First-principles data

Task: estimate the GGA-PBEsol result for SnLiP [R-3m, No. 166].
Answer: V/N 20.2 Å³/atom

Q: What does r²SCAN give for In2WSbO8 [Cmmm, No. 65]?
A: The V/N is 12.3 Å³/atom.

Q: What does SCAN give for zincblende boron nitride (+2.4% uniaxial strain along [111])?
A: The V/N is 6.0 Å³/atom.
In the lab, unstrained BN (F-43m) shows a volume of 5.91 Å³/atom (diffraction).

Q: What does HSE03 give for MgCaPH [R-3m, No. 166] (-1% biaxial strain in the (11-20) plane)?
A: The V/N is 18.3 Å³/atom.

Q: What does r2SCAN+SOC give for LuCuGa [P63/mmc]?
A: The V/N is 17.8 Å³/atom.

Q: What does PET-OMat-S (machine-learned potential) give for AuNi5 [P4/mmm, No. 123]?
A: The V/N is 12.0 Å³/atom.

Q: What does SG4 give for SnZrNbWS8 [P-1, No. 2]?
A: The V/N is 21.3 Å³/atom.

Q: What does GGA-PBEsol give for MoRb2I4Br2 [I4/mmm, No. 139]?
A: The V/N is 36.4 Å³/atom.

Task: estimate the PET-OMat-S+D3(BJ) (machine-learned potential) result for cobalt phosphoselenide [P2_13, No. 198].
Answer: V/N 14.1 Å³/atom

Task: estimate the GGA-PBEsol result for ZnO [P63mc] (-1% biaxial strain in the (11-20) plane).
Answer: V/N 11.7 Å³/atom

Q: What does GGA-PBEsol give for ordered BaZr0.5Ti0.5O3 [Fm-3m, No. 225]?
A: The V/N is 13.5 Å³/atom.

Task: estimate the HSE result for MoRb2OBr5 [I4mm, No. 107].
Answer: V/N 33.5 Å³/atom